- lanthanum palladium iodide La₂PdI₂ (space group No. 166): r2SCAN+rVV10 cell volume per atom 35.4 Å^3/atom
- Hg-Cd compound Hg₃Cd₁₁ (space group No. 71): DFT-r2SCAN cell volume per atom 22.8 Å^3/atom
- zinc-blende ZnTe, spin polarisation off: r2SCAN+rVV10 cell volume per atom 28.1 Å^3/atom; vs expt.: ZnTe (F-43m): volume 28.22 Å³/atom (diffraction)
- barium magnesium arsenide Ba₂MgAs₂ (space group No. 72): DFT-r2SCAN cell volume per atom 32.1 Å^3/atom
- LaNiZn (space group P-62m), no spin: DFT-r2SCAN cell volume per atom 19.7 Å^3/atom
- Li4Cu3Mn5O16 (space group Cm): DFT-r2SCAN cell volume per atom 9.3 Å^3/atom
- Zr-In-Sn compound ZrInSn (space group No. 63): DFT-r2SCAN cell volume per atom 22.7 Å^3/atom
- Co-Cu-Al compound CoCu₃Al₄ (space group No. 229): DFT-r2SCAN cell volume per atom 12.4 Å^3/atom